LDA gives tantalum disulfide (R-3m) an atomic volume of 18.5 Å³/atom. Measurements on TaS2 (Fmm2) find a volume of 35.06 Å³/atom (diffraction). r2SCAN+rVV10 predicts that MoPtSe<sub>2</sub>Te<sub>2</sub> (P-3m1) has an atomic volume of 24.0 Å³/atom. PET-OMAD-S+D3(BJ) (machine-learned potential) predicts that C<sub>8</sub>H<sub>8</sub>I<sub>4</sub> (P2<sub>1</sub>/c) has an atomic volume of 13.7 Å³/atom. PBEsol gives Ga<sub>6</sub>P<sub>3</sub>AsSb<sub>2</sub> (P3m1) an atomic volume of 23.3 Å³/atom. PBEsol gives Sc3P2Bi (P63/mmc) (-1.5% uniaxial strain along [0001]) an atomic volume of 20.3 Å³/atom. r²SCAN predicts that MnBiO<sub>3</sub> (Pm-3m) has an atomic volume of 11.6 Å³/atom. r2SCAN+rVV10 gives PtMo<sub>2</sub>Se<sub>2</sub>Te<sub>4</sub> (P-6m2) (+1% biaxial strain in the (0001) plane) an atomic volume of 25.7 Å³/atom. PBEsol predicts that Ti<sub>3</sub>MoRu<sub>2</sub> (P-3m1) has an atomic volume of 14.5 Å³/atom. r2SCAN+rVV10 predicts that ZrPt<sub>2</sub> (Immm) has an atomic volume of 17.3 Å³/atom. PBEsol gives B20 cobalt monosilicide (P2<sub>1</sub>3) (-3% biaxial strain in the (110) plane) an atomic volume of 10.2 Å³/atom. HISS predicts that N-niobium pentoxide (-2% biaxial strain in the (001) plane) has an atomic volume of 13.4 Å³/atom. Measurements on unstrained Nb2O5 (C2/c) find a volume of 11.91 Å³/atom (diffraction). r²SCAN gives Y<sub>3</sub>Sc<sub>3</sub>Al<sub>2</sub>N<sub>8</sub> (R3m) (-0.75% uniaxial strain along [1-100]) an atomic volume of 11.8 Å³/atom.